DFT results

Task: estimate the PET-MAD-S 1.6+D3(BJ) (machine-learned potential) result for B5 Ga1 N5 P1 in Cm, #8.
Answer: lowest optical phonon at the zone centre (negative if imaginary) 28.74 cm⁻¹

Q: What does GGA-PBEsol give for TaSi2Ge3 in P3m1?
A: The volume is 22.3 Å³/atom.

Q: What does GGA-PBEsol give for As1 Mn1 P1 V1 in P3m1, #156 (pressure: 4.5 GPa)?
A: The magnetic moment is 0.35 μB/atom.

Task: estimate the MACE-MPA-0 (machine-learned potential) result for Al1 B2 Sb3 in P3m1, #156.
Answer: formation energy 0.31 eV/atom

Task: estimate the GGA-PBEsol result for Mo2 Si6 W1 in C222, #21 (+2% [100] uniaxial strain).
Answer: calculated band gap 0.00 eV

Q: What does GGA-PBEsol give for Cu2 Ga1 In1 O4 in P-3m1, #164?
A: The elastic constant C33 is 414.1 GPa and the elastic constant C44 is 22.59 GPa.

Task: estimate the r2SCAN meta-GGA result for Cl3 Li1 Tl1 in Fm-3m, #225.
Answer: volume 33.5 Å³/atom

Q: What does PET-OMat-S (machine-learned potential) give for a sheet of GeSe (+3% uniaxial strain along a shortest lattice vector)?
A: The energy relative to the unstrained cell is 2.712 meV/atom and the uniaxial stress, positive in tension is 0.661 N/m.

Q: What does GGA-PBE give for W2MoO9 in Cmmm?
A: The shear modulus (Hill average) is 109.1 GPa and the Young's modulus (Hill average) is 269.9 GPa.

Q: What does PET-OMAD-S+D3(BJ) (machine-learned potential) give for Li8SiO6 in P63cm?
A: The volume is 8.5 Å³/atom.
When it is measured, the volume is 9.03 Å³/atom (diffraction).

Task: estimate the PET-MAD-S 1.6 (machine-learned potential) result for Al1 N4 Sc3 in I4/mmm, #139.
Answer: volume 10.6 Å³/atom

Task: estimate the GGA-PBEsol result for In3Ga2Sb5 in R3m (+0.75% biaxial strain in the (0001) plane).
Answer: lattice constant a 4.531 Å, lattice constant c 54.95 Å, density 5.573 g/cm³, mean distance to the nearest neighbour 2.727 Å, shortest distance from In to its first shell of neighbours 2.797 Å and longest distance from In to its first shell of neighbours 2.823 Å

Q: What does GGA-PBE give for B2 AuMg in Pm-3m, #221?
A: The density of states within about 0.2 eV of the Fermi level is 0.280 states/eV per atom, the mean Fermi velocity is 12.98 10⁵ m/s, the shear modulus (Hill average) is 30.35 GPa, the Young's modulus (Hill average) is 81.06 GPa, the elastic constant C11 is 101.1 GPa and the elastic constant C12 is 72.59 GPa.

Q: What does r²SCAN+rVV10 give for F6 Ge2 Nb1 Sc1 in Amm2, #38 (in the unit cell of ScNbSn2F6) (remark: doubtful)?
A: The density of states within about 0.2 eV of the Fermi level is 0.267 states/eV per atom.

Task: estimate the GGA-PBE result for a two-dimensional structure of Mo1 Se1 Te1.
Answer: formation energy -0.45 eV/atom

Q: What does SevenNet-0 (machine-learned potential) give for Ba2 O6 Sn1 Ta1 in P4/mmm, #123 ((001) in-plane biaxial strain of +3%)?
A: The energy relative to the unstrained cell is 22.52 meV/atom and the mean in-plane stress, positive in tension is 7.894 GPa.

Q: What does MACE-MPA-0 (machine-learned potential) give for Hf1 Nb1 O8 Zr2 in I-4, #82?
A: The formation energy is -3.30 eV/atom.

Q: What does PET-OMAD-S (machine-learned potential) give for Ba1 Bi6 Sr1 in P4/mmm, #123 (-2% [100] uniaxial strain)?
A: The energy relative to the unstrained cell is 1.411 meV/atom and the uniaxial stress, positive in tension is -0.709 GPa.

Q: What does CHGNet 0.3.0+D3(BJ) (machine-learned potential) give for Ga3P2As in P3m1 (+1.6% biaxial strain in the (0001) plane)?
A: The energy relative to the unstrained cell is 2.903 meV/atom and the mean in-plane stress, positive in tension is 1.165 GPa.

Task: estimate the GGA-PBEsol result for ScGaO3 in R32 (on the lattice of InGaO3).
Answer: electron effective mass 0.40 m_e

Task: estimate the MACE-MPA-0 (machine-learned potential) result for Nb1 O8 Ta3 in C2/m, #12.
Answer: shear modulus (Hill average) 74.20 GPa, Young's modulus (Hill average) 201.3 GPa, Poisson's ratio (Hill average) 0.356, longitudinal speed of sound in a polycrystal 6.155 km/s, transverse speed of sound in a polycrystal 2.910 km/s and elastic Debye temperature 425.1 K

Task: estimate the GGA-PBEsol result for B2 Nb1 O8 Ta1 in I-4m2, #119 (+2% uniaxial deformation along [110], cell otherwise fixed) (remark: doubtful: the result may have an error that comes from the set-up or the analysis).
Answer: electron effective mass 3.38 m_e

Q: What does GGA-PBE give for Cd2SSe in P3m1?
A: The volume is 27.9 Å³/atom.

Task: estimate the PBE+U result for Ni2Te3O8 in C2/c.
Answer: formation energy -1.46 eV/atom